Simulation summary

- GeGaPSe [P3m1]: revPBE0 calculated E_gap 1.9 eV
- NaMg2InSe4 [Ama2]: r2SCAN meta-GGA (remark: doubtful) orientationally averaged effective hole mass (harmonic average) 1.115 m_0
- MgScAl6 [P4/mmm]: r2SCAN meta-GGA elastic stiffness coefficient c33 157.7 GPa, elastic stiffness coefficient c44 61.08 GPa, Poisson's ratio (Voigt–Reuss–Hill average) 0.222, polycrystalline longitudinal elastic wave velocity v_l 7.610 km s⁻¹, transverse elastic wave velocity in the polycrystal 4.548 km s⁻¹, Debye characteristic temperature from elastic data 580.7 K
- ScBN2 [P3m1]: HSEsol calculated minimum direct band gap 3.119 eV, orientationally averaged effective hole mass (harmonic average) 1.044 m_0
- D022 NbAl3 [I4/mmm], +2% biaxial strain in the (110) plane: PET-OMAD-S (machine-learned potential) strain energy 10.36 meV/atom, mean in-plane stress (negative in compression) 5.181 GPa
- SrCaPb [Pnma], +3.6% shear strain between [010] and [001]: DFT-LDA (remark: doubtful: the gap is so narrow that the bands may be inverted) m_e* 0.13 m_0
- Fe5PtPdNi [Immm]: MACE-MPA-0 (machine-learned potential) Voigt–Reuss–Hill shear modulus 59.76 GPa, Young's modulus (Voigt–Reuss–Hill average) 159.9 GPa, maximum zone-centre vibrational frequency of the computational cell 214.1 1/cm, total energy with respect to the Amm2-ordered phase -0.104 meV/atom, Poisson's ratio (Voigt–Reuss–Hill average) 0.338, polycrystalline longitudinal elastic wave velocity v_l 4.878 km s⁻¹
- SOI2 [P2_1/c], 1 GPa: rev-vdW-DF2 orientationally averaged effective hole mass (harmonic average) 0.769 m_0
- GeS2 (germanium disulphide) [P4_2/nmc]: rVV10 calculated E_gap 0.8 eV [experiment: GeS2 (amorphous): optical gap = 3.15 eV]
- LuSiO [R-3m]: TM orientationally averaged effective hole mass (harmonic average) 0.543 m_0
- Y2Pd6In [P-3m1]: DFT (PBEsol) density 9.378 g/cc, average nearest-neighbor distance 2.663 Å, lattice constant a 5.654 Å, c-axis length 5.956 Å, mean Y-site bond distance (CN = 15) 3.209 Å
- B4P3As [R3m]: DFT (PBEsol) m_e* 0.31 m_0
- B1 zinc monoxide, -1% axial strain in the [111] direction: PBEsol+D3(BJ) strain energy 0.693 meV/atom, σ (uniaxial, tension positive) -2.208 GPa
- chalcopyrite magnesium silicon diphosphide [I-42d], -1.5% axial strain in the [110] direction: HSE06 hybrid DFT calculated E_gap 2.1 eV [experiment: unstrained MgSiP2 (chalcopyrite, I-42d): band gap = 2.34 eV (UV-vis-NIR transmittance)]
- Co2NiPd [P4/nmm]: DFT-LDA E_form 0.1 eV per atom
- IrNiCu2 [C2/m], -2% biaxial strain parallel to (100): PET-OMat-S (machine-learned potential) cell volume per atom 12 Å^3/atom
- ScBiRu2O6 [C2/m]: MACE-MPA-0 (machine-learned potential) incompressibility 171 GPa
- TaW4MoN6 [P-6m2], +1.5% biaxial strain parallel to (11-20): DFT (PBEsol) cell volume per atom 10 Å^3/atom
- ScBi (scandium monobismuthide) [R-3m], cell parameters taken from AmBi: HSE06 hybrid DFT average DOS within approximately ±0.4 eV of the Fermi level 0.133 states/eV per atom
- MoO3 (molybdic anhydride) [Cmcm], -0.5% axial strain in the [010] direction: r2SCAN+rVV10 first-shell Mo bond distance (max.) 1.669 Å, average lateral strain 0.035 %
- Mg2SnZnO4 [P2/m], 8 GPa: HSE06 hybrid DFT calculated E_gap 0.9 eV
- Pd2AlSn [P2_1/c], -1.6% axial strain in the [001] direction: DFT (PBEsol) cell volume per atom 17 Å^3/atom
- ScAgSe2 [P3m1]: RPA@r2SCAN E_form -1.2 eV per atom
- RbNaAuBr4 [Pmmm]: r2SCAN meta-GGA cell volume per atom 33 Å^3/atom